zinc-blende Si0.5Ge0.5 by TPSS → V/N 21.9 Å3/atom
ordered CoGe0.25Si0.75 (Pm, no. 6) by DFT (LDA) → V/N 11.4 Å3/atom
Cd4TeSe3 (P-43m) by bond-order (force field) → V/N 29.1 Å3/atom
MoGeSi (I4mm) by PET-MAD-S 1.6 (machine-learned potential) → V/N 14.1 Å3/atom
NbC (niobium(IV) carbide) (F-43m, no. 216) by DFT-PBE → V/N 14.1 Å3/atom [observed: NbC (Fm-3m): volume = 11.16 Å³/atom (diffraction)]
ordered Ge0.5Si0.5O2 (P2_1, no. 4) by MACE-MPA-0 (machine-learned potential) → V/N 15.9 Å3/atom
SnSSe (P3m1, no. 156) by BLYP+D3 → V/N 26.3 Å3/atom
Li2GaPTe (P4/mmm, no. 123) by PET-OMAD-S (machine-learned potential) → V/N 19.6 Å3/atom
orthorhombic nickel monogermanide by DFT (LDA) → V/N 12.7 Å3/atom [observed: volume = 13.40 Å³/atom (diffraction)]
Ti (titanium) (Cmcm, no. 63) by DFT-PBE → V/N 17.3 Å3/atom [observed: Ti (P63/mmc): volume = 17.64 Å³/atom (diffraction)]
Mo2Ni3P (P63/mmc) by PET-OMat-S (machine-learned potential) → V/N 12.0 Å3/atom
CaMgCo4O8 (Amm2) by DFT (LDA) → V/N 8.6 Å3/atom
Cd3Ag3In2 (Fmmm, no. 69) by DFT-PBE → V/N 21.0 Å3/atom
ordered Ta0.25Nb0.75N (C2, no. 5) by rSCAN → V/N 11.0 Å3/atom
ordered In0.6Al0.4P (Cm, no. 8) by MACE-MPA-0+D3(BJ) (machine-learned potential) → V/N 23.5 Å3/atom
CoNi2Si6 (I4/mmm) by DFT-PBE → V/N 13.1 Å3/atom